First-principles data

monoclinic NiP2 (C2/c, No. 15) by PBE+D3 (remark: D3 may have made this false) => lattice parameter along the a axis 6.280 angstrom, b-axis lattice constant 5.578 angstrom, c lattice constant 5.587 angstrom, angle between the a and c axes 119.92 ° [observed: a = 6.374, b = 5.616, c = 5.629 Å (single crystal, 100 K, single-crystal X-ray diffraction, on the paper's own axes)]
orthorhombic cesium dysprosium cadmium selenide (CsDyCdSe3) (Cmcm, No. 63) by HSE06+D3 => lattice parameter along the a axis 4.186 angstrom, b-axis lattice constant 15.535 angstrom, c lattice constant 10.933 angstrom [observed: a = 4.242, b = 15.827, c = 11.083 Å (153 K, diffraction, on the paper's own axes)]
Ca2ZnSi2O7 (P-421m) by HSEsol => lattice parameter along the a axis 7.763 angstrom, c lattice constant 4.958 angstrom [observed: a = 7.87, c = 5.01 Å (melilite type, tetragonal)]
BaSO4 (Pnma) by r2SCAN => lattice parameter along the a axis 8.906 angstrom, b-axis lattice constant 5.453 angstrom, c lattice constant 7.176 angstrom [observed: a = 8.872, b = 5.452, c = 7.149 Å (powder XRD at ambient conditions, on the paper's own axes)]
rock-salt YbSe (Fm-3m, No. 225) by PBE0 => lattice parameter along the a axis 5.962 angstrom [observed: a = 5.93 Å]
3C-SiC (F-43m) by r²SCAN-L => lattice parameter along the a axis 4.356 angstrom [observed: a = 4.36 Å (3C, 300 K)]
cubic yttrium nickel antimonide (YNiSb) (F-43m, No. 216) by PBE0 => lattice parameter along the a axis 6.316 angstrom [observed: a = 6.312 Å (diffraction)]
rhombohedral LaAlO3 by HSEsol => lattice parameter along the a axis 5.321 angstrom, c lattice constant 12.978 angstrom [observed: a = 3.79 Å (rhombohedrally distorted perovskite, pseudo-cubic cell)]
tetragonal Ba3InS4Cl (I4/mcm, No. 140) by PBEsol => lattice parameter along the a axis 8.258 angstrom, c lattice constant 14.322 angstrom [observed: a = 8.361, c = 14.381 Å (296 K, diffraction)]
zircon-type YCrO4 by vdW-DF3-opt2 => lattice parameter along the a axis 7.110 angstrom, c lattice constant 6.245 angstrom [observed: a = 7.089, c = 6.281 Å (zircon, 300 K, powder XRD)]
CaTi2O4-type MgCr2O4 by B3LYP => lattice parameter along the a axis 2.868 angstrom, b-axis lattice constant 9.552 angstrom, c lattice constant 9.748 angstrom [observed: a = 2.851, b = 9.489, c = 9.679 Å (powder, X-ray diffraction, on the paper's own axes)]
A15 Mo3Al (Pm-3n, No. 223) by optB86b-vdW => lattice parameter along the a axis 4.945 angstrom [observed: a = 4.95 Å (A15)]
1:2 ordered perovskite Ba3MgTa2O9 by r²SCAN+D3 => lattice parameter along the a axis 5.762 angstrom, c lattice constant 7.080 angstrom [observed: a = 5.782, c = 7.067 Å (trigonal)]
orthorhombic iron aluminum silicide (Fe3Al2Si4) (Cmcm, No. 63) by B3LYP => lattice parameter along the a axis 3.619 angstrom, b-axis lattice constant 12.221 angstrom, c lattice constant 10.098 angstrom [observed: a = 3.669, b = 12.385, c = 10.147 Å (293 K, diffraction, on the paper's own axes)]
α-WCl6 by PBEsol => lattice parameter along the a axis 6.239 angstrom, c lattice constant 16.881 angstrom [observed: a = 6.088, c = 16.68 Å (α)]
orthorhombic MgTe2O5 (Pbcn, No. 60) by LDA => lattice parameter along the a axis 7.198 angstrom, b-axis lattice constant 10.485 angstrom, c lattice constant 5.861 angstrom [observed: a = 7.239, b = 10.658, c = 5.988 Å (295 K, diffraction, on the paper's own axes)]